Simulation summary

We ran rev-vdW-DF2 on AsF5 (space group I4/m) (-0.5% biaxial strain in the (001) plane) and found that its c is 3.876 Å, its mass density is 3.541 g/cm^3, its first-shell F bond distance (max.) is 1.938 Å and its εzz (z normal to the (001) plane) is 0.035 %.
We ran DFT-LDA on Sr2HfSnO6 (space group I4/m) (-1% uniaxial strain along [110]) and found that its c is 8.178 Å, its mass density is 7.323 g/cm^3, its nearest-neighbor distance averaged over all atoms is 2.137 Å, its d_min(O–first shell) is 2.020 Å, its first-shell O bond distance (max.) is 2.049 Å and its mean ε_trans is 0.209 %.
We ran GGA-PBEsol on ScVAlC (space group P-6m2) (-3% uniaxial strain along [11-20]) and found that its c is 14.04 Å, its mass density is 4.099 g/cm^3, its nearest-neighbor distance averaged over all atoms is 2.260 Å, its d_min(V–first shell) is 2.002 Å, its first-shell V bond distance (max.) is 2.040 Å and its mean ε_trans is 0.652 %.
We ran DFT-LDA on tetragonal rubidium tantalum oxide (Rb3TaO8) (space group I-42m) (+2.4% uniaxial strain along [100]) and found that its c is 7.609 Å, its mass density is 5.066 g/cm^3, its nearest-neighbor distance averaged over all atoms is 1.833 Å, its d_min(Rb–first shell) is 2.703 Å, its first-shell Rb bond distance (max.) is 3.268 Å and its mean ε_trans is -0.606 %. In experiments on unstrained Rb3TaO8 (I-42m), a = 7.05, c = 8.05 Å (powder, X-ray diffraction).
We ran GGA-PBE on rhombohedral mercury manganese selenide (HgMnSe2) (space group R3m) (remark: doubtful) and found that its c is 20.88 Å.
When tetragonal Pd-Zn-Al compound PdZnAl4 (space group I422) (-1.2% biaxial strain in the (100) plane) is calculated with GGA-PBE, the c is 4.961 Å, the mass density is 4.823 g/cm^3, the nearest-neighbor distance averaged over all atoms is 2.602 Å, the d_min(Pd–first shell) is 2.480 Å, the first-shell Pd bond distance (max.) is 2.671 Å and the εzz (z normal to the (100) plane) is 1.036 %.
We ran GGA-PBE on Zr5CuPb3 (space group P63/mcm) (+0.5% biaxial strain in the (10-10) plane) and found that its c is 5.985 Å, its mass density is 9.459 g/cm^3, its nearest-neighbor distance averaged over all atoms is 2.870 Å, its d_min(Pb–first shell) is 2.990 Å, its first-shell Pb bond distance (max.) is 3.730 Å and its εzz (z normal to the (10-10) plane) is -0.315 %.
We ran GGA-PBEsol on MgZnO2 (space group I-42d) (+0.5% biaxial strain in the (100) plane) and found that its c is 9.238 Å, its mass density is 4.253 g/cm^3, its nearest-neighbor distance averaged over all atoms is 1.973 Å, its d_min(Zn–first shell) is 1.982 Å, its first-shell Zn bond distance (max.) is 1.983 Å and its εzz (z normal to the (100) plane) is -0.787 %.
We ran GGA-PBE on rhombohedral Sn3SiO8 (space group R-3) (-3% biaxial strain in the (10-10) plane) and found that its c is 8.649 Å, its mass density is 7.062 g/cm^3, its nearest-neighbor distance averaged over all atoms is 1.903 Å, its d_min(Si–first shell) is 1.793 Å, its first-shell Si bond distance (max.) is 1.867 Å and its εzz (z normal to the (10-10) plane) is 2.170 %.
We ran r2SCAN meta-GGA on trigonal Ge7Si5 (space group P3m1) (-1.5% biaxial strain in the (10-10) plane) and found that its c is 19.14 Å, its mass density is 4.266 g/cm^3, its nearest-neighbor distance averaged over all atoms is 2.376 Å, its d_min(Si–first shell) is 2.340 Å, its first-shell Si bond distance (max.) is 2.397 Å and its εzz (z normal to the (10-10) plane) is 0.634 %.
When 2H-molybdenum ditelluride (space group P63/mmc) (+1.5% uniaxial strain along [11-20]) is calculated with r2SCAN+rVV10, the c is 14.16 Å, the mass density is 7.478 g/cm^3, the nearest-neighbor distance averaged over all atoms is 2.720 Å, the d_min(Te–first shell) is 2.720 Å, the first-shell Te bond distance (max.) is 2.732 Å and the mean ε_trans is -0.341 %. Measurements on unstrained MoTe2 (P63/mmc) find a density of 7.7 g/cm³. Measurements on unstrained MoTe2 (P63/mmc) find a = 3.52, c = 13.91 Å (single crystal, 100 K, single-crystal X-ray diffraction).
We ran r2SCAN+D3(BJ) on gray selenium (+2% biaxial strain in the (0001) plane) and found that its c is 4.980 Å, its mass density is 4.687 g/cm^3, its nearest-neighbor distance averaged over all atoms is 2.377 Å, its d_min(Se–first shell) is 2.377 Å, its first-shell Se bond distance (max.) is 2.377 Å and its εzz (z normal to the (0001) plane) is -0.847 %. As measured, unstrained Se (gray (hexagonal), P3121) has a = 4.36, c = 4.95 Å. As measured, unstrained Se (hexagonal (metallic), P3121) has a density of 4.79 g/cm³.
When hexagonal GeSiO4 (space group P63) is calculated with GGA-PBEsol (remark: doubtful), the c is 8.901 Å.
We ran GGA-PBE on Pt2Si (space group P63/mmc) (remark: doubtful) and found that its c is 6.305 Å.
We ran GGA-PBEsol on rhombohedral magnesium cadmium tin oxide (MgCdSn2O6) (space group R3) (-0.75% biaxial strain in the (10-10) plane) and found that its c is 14.32 Å, its mass density is 6.492 g/cm^3, its nearest-neighbor distance averaged over all atoms is 2.065 Å, its d_min(Sn–first shell) is 2.040 Å, its first-shell Sn bond distance (max.) is 2.134 Å and its εzz (z normal to the (10-10) plane) is 0.605 %.
We ran GGA-PBEsol on tetragonal yttrium nickel silicide (YNi2Si2) (space group I4/mmm) (-0.8% uniaxial strain along [100]) and found that its c is 9.491 Å, its mass density is 5.997 g/cm^3, its nearest-neighbor distance averaged over all atoms is 2.423 Å, its d_min(Y–first shell) is 3.018 Å, its first-shell Y bond distance (max.) is 3.086 Å and its mean ε_trans is 0.216 %. As measured, unstrained YNi2Si2 (I4/mmm) has a = 3.963, c = 9.544 Å (powder X-ray diffraction).
We ran GGA-PBE on trigonal Al4Ti8CN3 (space group P-3m1) (-0.75% biaxial strain in the (10-10) plane) and found that its c is 27.09 Å, its mass density is 4.263 g/cm^3, its nearest-neighbor distance averaged over all atoms is 2.266 Å, its d_min(N–first shell) is 2.076 Å, its first-shell N bond distance (max.) is 2.094 Å and its εzz (z normal to the (10-10) plane) is 0.374 %.
We ran r2SCAN meta-GGA on tetragonal hafnium titanium nitride (HfTi4N5) (space group I4/m) (-3% biaxial strain in the (100) plane) and found that its c is 4.180 Å, its mass density is 7.630 g/cm^3, its nearest-neighbor distance averaged over all atoms is 2.074 Å, its d_min(N–first shell) is 2.053 Å, its first-shell N bond distance (max.) is 2.217 Å and its εzz (z normal to the (100) plane) is 1.816 %.
We ran GGA-PBE on NiAs-type SnPt (space group P63/mmc) (+1% uniaxial strain along [11-20]) and found that its c is 5.507 Å, its mass density is 12.46 g/cm^3, its nearest-neighbor distance averaged over all atoms is 2.768 Å, its d_min(Sn–first shell) is 2.782 Å, its first-shell Sn bond distance (max.) is 2.784 Å and its mean ε_trans is -0.409 %. In the lab, unstrained SnPt (NiAs type, P63/mmc) shows a = 4.1, c = 5.43 Å. In the lab, unstrained SnPt (niggliite, nickeline group, P63/mmc) shows a density of 13.18 g/cm³.
When hexagonal Ru-Pt compound Ru9Pt (space group P-6m2) (-1% biaxial strain in the (10-10) plane) is calculated with r2SCAN meta-GGA, the c is 21.28 Å, the mass density is 13.58 g/cm^3, the nearest-neighbor distance averaged over all atoms is 2.609 Å, the d_min(Ru–first shell) is 2.577 Å, the first-shell Ru bond distance (max.) is 2.750 Å and the εzz (z normal to the (10-10) plane) is 0.709 %.
We ran GGA-PBEsol on hexagonal cerium nickel silicide (Ce2NiSi3) (space group P-6m2) (-1.5% uniaxial strain along [11-20]) and found that its c is 7.913 Å, its mass density is 6.359 g/cm^3, its nearest-neighbor distance averaged over all atoms is 2.537 Å, its d_min(Ce–first shell) is 2.982 Å, its first-shell Ce bond distance (max.) is 3.118 Å and its mean ε_trans is 0.568 %.
We ran rev-vdW-DF2 on trigonal GeSc4Te7 (space group P-3m1) (remark: doubtful) and found that its c is 23.71 Å.
When trigonal lithium silver hydride (LiAg2H6) (space group P321) (+1.5% biaxial strain in the (10-10) plane) is calculated with GGA-PBEsol, the c is 4.386 Å, the mass density is 4.655 g/cm^3, the nearest-neighbor distance averaged over all atoms is 1.825 Å, the d_min(H–first shell) is 1.801 Å, the first-shell H bond distance (max.) is 1.977 Å and the εzz (z normal to the (10-10) plane) is -0.989 %.
We ran GGA-PBE on GeSi6C7 (space group I-4m2) (-3% biaxial strain in the (100) plane) and found that its c is 29.93 Å, its mass density is 3.784 g/cm^3, its nearest-neighbor distance averaged over all atoms is 1.861 Å, its d_min(Ge–first shell) is 1.923 Å, its first-shell Ge bond distance (max.) is 1.945 Å and its εzz (z normal to the (100) plane) is 1.061 %.
We ran GGA-PBEsol on K2ZrWO6 (space group P4/mmm) (-1.6% biaxial strain in the (100) plane) and found that its c is 8.021 Å, its mass density is 5.815 g/cm^3, its nearest-neighbor distance averaged over all atoms is 2.107 Å, its d_min(O–first shell) is 1.854 Å, its first-shell O bond distance (max.) is 2.022 Å and its εzz (z normal to the (100) plane) is 0.558 %.
When rhombohedral HfSi2N4 (space group R3m) (-1% biaxial strain in the (11-20) plane) is calculated with GGA-PBEsol, the c is 14.63 Å, the mass density is 6.930 g/cm^3, the nearest-neighbor distance averaged over all atoms is 1.860 Å, the d_min(Hf–first shell) is 1.973 Å, the first-shell Hf bond distance (max.) is 2.119 Å and the εzz (z normal to the (11-20) plane) is 0.898 %.
When hexagonal yttrium nickel aluminum sulfide (Y3NiAlS7) (space group P63) (-1% biaxial strain in the (0001) plane) is calculated with GGA-PBE (remark: not the ground state; doubtful), the c is 6.180 Å, the d_min(Ni–first shell) is 2.425 Å, the first-shell Ni bond distance (max.) is 2.458 Å and the εzz (z normal to the (0001) plane) is 0.973 %.
We ran PBE+D3(BJ) on tetragonal Zn3Pb2P2O2 (space group I4/mmm) (-2.4% uniaxial strain along [100]) and found that its c is 18.18 Å, its mass density is 7.952 g/cm^3, its nearest-neighbor distance averaged over all atoms is 2.332 Å, its d_min(Pb–first shell) is 2.584 Å, its first-shell Pb bond distance (max.) is 2.636 Å and its mean ε_trans is 0.922 %.
We ran GGA-PBEsol on rhombohedral indium gallium aluminum oxide (In2GaAlO6) (space group R3) (+2% biaxial strain in the (11-20) plane) and found that its c is 14.33 Å, its mass density is 6.306 g/cm^3, its nearest-neighbor distance averaged over all atoms is 1.969 Å, its d_min(O–first shell) is 1.894 Å, its first-shell O bond distance (max.) is 2.336 Å and its εzz (z normal to the (11-20) plane) is -1.678 %.
When tetragonal calcium strontium titanium oxide (CaSrTi2O6) (space group P4mm) is calculated with GGA-PBE (remark: doubtful), the c is 8.039 Å.
We ran PBE+D3(BJ) on Ag2CdIn2S5 (space group P3m1) (remark: doubtful) and found that its c is 35.27 Å.
We ran GGA-PBEsol on hexagonal tantalum niobium nitride (Ta2NbN3) (space group P-6) (+1% biaxial strain in the (10-10) plane) and found that its c is 2.924 Å, its mass density is 12.09 g/cm^3, its nearest-neighbor distance averaged over all atoms is 2.076 Å, its d_min(Nb–first shell) is 2.172 Å, its first-shell Nb bond distance (max.) is 2.183 Å and its εzz (z normal to the (10-10) plane) is -0.691 %.